First-principles data

CaSrZr2O6 (P4/mmm), at 10 GPa; rigid-ion Morse (force field); V/N 13.5 A^3/atom
Fe3Co2Mn (P-3m1); AM05; net spin moment 2.10 μB/atom
AlB2N3 (Amm2, orthorhombic); LDA; electron effective mass 0.52 mₑ
NbWCo6 (P-6m2, hexagonal), magnetic moments reversed on every other (0001) plane; PBE; V/N 11.7 A^3/atom
zinc-blende AlP, +1.6% (111) biaxial strain, out-of-plane dimension fixed; PBE; directionally averaged hole effective mass (harmonic mean) 0.344 mₑ; strain energy 6.498 meV per atom; average in-plane stress (σxx + σyy)/2 (tensile > 0) 3.078 GPa
InAl2PAs2 (Imm2, orthorhombic); SCAN; computed energy band gap 1.73 eV
KTlI2 (P-3m1); HSE06; computed energy band gap 3.51 eV
Zn2HgS2Te (P3m1, trigonal); PET-OMAD-S (machine-learned potential); min. optical phonon freq. at Γ (imag. as negative) 21.58 cm^-1
MnSe (I-4m2, tetragonal), -2% biaxial strain parallel to (110); HSE06; computed energy band gap 2.66 eV [expt.: unstrained MnSe (NaCl type, Fm-3m): band gap 2.5 eV]
Sn2Ge2SSe3 (Pm, monoclinic), +2.4% [100] uniaxial strain; LDA (VWN); computed minimum direct band gap 0.838 eV
Hf3VS8 (P2/m, monoclinic); LDA (remark: doubtful: it includes the strain energy of another functional's geometry); heat of formation -1.47 eV per atom
CuNi7 (Fm-3m, cubic); EAM (force field); V/N 11.0 A^3/atom
MoAsI (Pnma, orthorhombic), +0.5% biaxial strain parallel to (001); PBE+D3(BJ); distance from As to its farthest first-shell neighbor 2.897 Å; out-of-plane strain normal to (001) -0.258 %
ZrNb4VN6 (P3m1, trigonal); PBE (remark: doubtful: it includes the strain energy of another functional's geometry); heat of formation -1.08 eV per atom
Fe (Im-3m), started as bcc; MEAM (force field); V/N 11.7 A^3/atom [expt.: volume 11.84 Å³/atom (diffraction)]
PdSeS (P21/c, monoclinic), +0.5% [001] uniaxial strain; rVV10; lattice parameter along the a axis 5.723 Å; b 5.822 Å; cell parameter along the c axis 7.696 Å; density ρ 5.636 g/cm3; average nearest-neighbor distance ⟨dNN⟩ 2.323 Å; distance from sulfur to the closest atom in its first coordination shell 2.139 Å
Ir2PtNiAl4 (Pm, monoclinic); SevenNet-0 (machine-learned potential); G_VRH 34.56 GPa; VRH Young's modulus 97.26 GPa; ν_VRH 0.407; longitudinal sound speed in the polycrystalline material 4.438 km s⁻¹; isotropic aggregate VS 1.757 km s⁻¹; θD from elastic constants 246.9 K
FeNbO3F2 (Cmcm, orthorhombic); PBE+U; heat of formation -2.67 eV per atom
HfPt2Se6 (P-3m1, trigonal), -0.5% [1-100] uniaxial strain; rSCAN; mean density of states in a window of roughly ±0.2 eV centred on EF 0.101 states/eV per atom
SrHfS3 (P3m1, trigonal); PBE; V/N 23.8 A^3/atom
CsRbIn2BrCl5 (Imm2, orthorhombic); PBEsol; electron effective mass 0.28 mₑ
purple plague (AuAl2) (Fm-3m, cubic), -0.8% [001] uniaxial strain; PET-OMat-S (machine-learned potential) (remark: without LO-TO splitting); highest phonon wavenumber at q = 0 (without LO–TO splitting) 239 cm^-1
rhodochrosite (MnCO3), -1.5% biaxial strain parallel to (10-10); MACE-MPA-0 (machine-learned potential); strain energy 2.290 meV per atom; average in-plane stress (σxx + σyy)/2 (tensile > 0) -2.244 GPa
ScAlBN3 (P3m1, trigonal); AM05; V/N 10.1 A^3/atom